Calculated properties

Ca<sub>2</sub>PH [P3m1]
functional: PET-OMat-S (machine-learned potential)
lowest optical phonon at the zone centre (negative if imaginary): 145.1 cm⁻¹

GeSb<sub>2</sub>SeTe<sub>3</sub>, atomically thin sheet, +3.6% uniaxial strain in its plane, at right angles to a shortest lattice vector, other dimensions held
functional: GGA-PBEsol
calculated band gap: 0.37 eV

Cs<sub>2</sub>MnSe<sub>2</sub> [Ibam], on the lattice of Cs2MnTe2
functional: r²SCANh
largest spin moment on one atom: 4.485 μB

Fe<sub>4</sub>Ni [Fmmm], -1.5% biaxial strain in the (001) plane
functional: EAM (force field)
volume: 11.2 Å³ per atom

wurtzite AlP [P63mc]
functional: GGA-PBE
elastic constant C33: 171.0 GPa
elastic constant C44: 38.58 GPa

B27 iron monoboride, -1% biaxial strain in the (001) plane
functional: r²SCAN
magnetic moment: 0.97 μB per atom
measured: unstrained FeB (Pnma): saturation moment per atom 0.56 μB (extrapolated to 0 K)

Fe<sub>2</sub>CoPd [P4/mmm]
functional: GGA-PBEsol
magnetic moment: 1.84 μB per atom

TaWMoP<sub>3</sub> [P-6m2]
functional: r²SCAN+SOC
calculated band gap: 0.00 eV

TiSiS<sub>4</sub> [P2]
functional: HSE
calculated band gap: 1.84 eV

orthorhombic indium(II) sulfide [Pnnm], at 2 GPa
functional: PBE0@PBE
calculated band gap: 1.64 eV
measured: InS (orthorhombic, Pnnm) at ambient pressure: band gap 1.9 eV

K<sub>2</sub>AgSbBr<sub>6</sub> [Fm-3m], on the lattice of K2AgSbCl6
functional: HSE06@PBE
calculated band gap: 1.11 eV

indium monoantimonide, +0.5% uniaxial strain along [111]
functional: r²SCAN
remark: without LO-TO splitting
highest zone-center phonon: 173 cm⁻¹
measured: unstrained InSb (F-43m): highest zone-centre phonon 184.8 cm⁻¹

PbGe<sub>2</sub>SiO<sub>8</sub> [P3]
functional: SevenNet-l3i5 (machine-learned potential)
lowest optical phonon at the zone centre (negative if imaginary): -90.58 cm⁻¹

strontium titanium oxide [P4mm], +1.6% biaxial strain in the (001) plane
functional: MACE-MPA-0 (machine-learned potential)
remark: doubtful: the cell's symmetry or starting geometry may have kept it from a lower structure
energy relative to the unstrained cell: 6.221 meV/atom
mean in-plane stress, positive in tension: 4.495 GPa

GeSi9 [Cm], +2% uniaxial strain along [010]
functional: LAK
calculated smallest direct gap: 1.478 eV

RbTlSnF<sub>6</sub> [P3m1]
functional: HSE06@PBE
calculated smallest direct gap: 6.420 eV

CrCl3, sheet
functional: MS2
calculated band gap: 3.02 eV

GaInAlN3 [P4mm]
functional: GGA-PBEsol
calculated band gap: 0.00 eV

Ta2VC3 [I4/mmm], +1.5% biaxial strain in the (001) plane
functional: PET-OMat-S (machine-learned potential)
volume: 10.9 Å³ per atom

In<sub>6</sub>Al<sub>2</sub>N<sub>7</sub>As [Cm]
functional: PET-OMat-S (machine-learned potential)
formation energy: -0.15 eV per atom

HO [P4<sub>1</sub>2<sub>1</sub>2]
functional: DFT-LDA
volume: 6.3 Å³ per atom
measured: volume 8.24 Å³/atom (diffraction)

tin(IV) oxide [P3<sub>2</sub>21]
functional: PBE0
calculated band gap: 4.14 eV
measured: SnO2 (tetragonal, P42/mnm): band gap 3.6 eV

Dy<sub>2</sub>Pt<sub>2</sub>Ni<sub>3</sub>Sn<sub>3</sub> [Ibam]
functional: GGA-PBE
formation energy: -0.51 eV per atom

TaMo [Pm-3m]
functional: PET-MAD-S 1.6 (machine-learned potential)
formation energy: -0.21 eV per atom

elemental gallium [Cmce], -2.4% biaxial strain in the (001) plane
functional: RPBE
volume: 20.9 Å³ per atom
measured: unstrained Ga (Cmce): volume 19.59 Å³/atom (diffraction)

Hg<sub>3</sub>Zn<sub>3</sub>SSe<sub>5</sub> [P3m1]
functional: PET-OMAD-S (machine-learned potential)
volume: 24.9 Å³ per atom

Au<sub>3</sub>Cu<sub>3</sub>Sn<sub>2</sub> [Amm2], +4.5% uniaxial strain along [100]
functional: GGA-PBEsol
longest distance from Sn to its first shell of neighbours: 3.006 Å
mean transverse strain: -2.180 %

Hf<sub>2</sub>TiS<sub>6</sub>, atomically thin sheet, +1% biaxial strain in its plane
functional: vdW-DF
electron affinity: 5.68 eV

Sr<sub>2</sub>ZrTiO<sub>6</sub> [P4/mmm]
functional: HSEsol
calculated band gap: 3.18 eV

Sc4GaAl3N8 [Pm], +1% uniaxial strain along [100]
functional: GGA-PBEsol
remark: doubtful
electron effective mass: 0.24 electron masses

W2Mo2S7Se [P3m1]
functional: SevenNet-l3i5+D3(BJ) (machine-learned potential)
shear modulus (Hill average): 27.02 GPa
Young's modulus (Hill average): 70.27 GPa
elastic constant C11: 190.9 GPa
elastic constant C12: 83.17 GPa
elastic constant C13: 14.43 GPa
elastic constant C33: 53.53 GPa

tin(II) oxide [Fm-3m]
functional: rVV10
volume: 17.0 Å³ per atom
measured: SnO (P4/nmm): volume 17.46 Å³/atom (diffraction)